First-principles data

1. lithium-doped CuI containing 20 mol% CuBr, with a dopant concentration of 10^16.5 cm⁻³, grown at 240 °C and anion share 0.81: HSE (33% exact exchange) defect energies in mass action (remark: an upper limit) log10 of the compensating charge per cm³ 12
2. WS₂:Nb (N_Nb = 10^20.5 cm⁻³, T_growth = 800 °C, anion share = 0.88): VASP (PBEsol) log10 of the holes per cm³ 20.50, acceptor level 0.110 eV, log10 of the solubility per cm³ 20.80, supersaturation -0.196 eV
3. CsInZr2O6 (P-1): DFT-HSE06 calculated band gap 5.40 eV
4. tetragonal dibarium magnesium disilicate: DFT-r2SCAN energy of formation -3.22 eV per atom
5. SV⁰ defect in cubic SiC at a strain of (−1.4, +0.4, +1)%: VASP (PBE) zero-field splitting D 1671 MHz, rhombic splitting E 45.1 MHz
6. cubic spinel zinc orthogermanate: DFT-HSE06 calculated band gap 3.47 eV [experimental value: Zn2GeO4 (R-3): band gap 4.4 eV (powder, diffuse reflectance)]
7. hexagonal intermetallic ThAuAl (No. 189): r²SCAN+rVV10 density 11.26 g/cm³, energy above competing phases 17 meV/atom, cohesive energy 5.32 eV/atom, states at Fermi level 0.46 per eV per atom
8. silicon dimer functionalized with HO– (left) and –NH₂ (right) at a strain of −1%: DFT-PBE strain and crowding energy 0.05 eV per dimer
9. TiW2B4 (P42/mmc), interstitial H: DFT-r2SCAN binding energy of one added H atom -1.74 eV, volume that one added H atom takes up 2.5 Å³, change of the cell's net moment with one H atom added 0.00 μB
10. trigonal ZnThPN (No. 156): HSE06+D3 calculated band gap 2.08 eV
11. monoclinic SrGeCl₄ (No. 4): DFT-r2SCAN hole self-trapping energy 0.92 eV, depth of the self-trapped hole's level 2.25 eV
12. monoclinic NaScGaF₇ (sodium scandium gallium fluoride) (No. 5): DFT-r2SCAN density 3.56 g/cm³, energy above competing phases 21 meV/atom, cohesive energy 4.88 eV/atom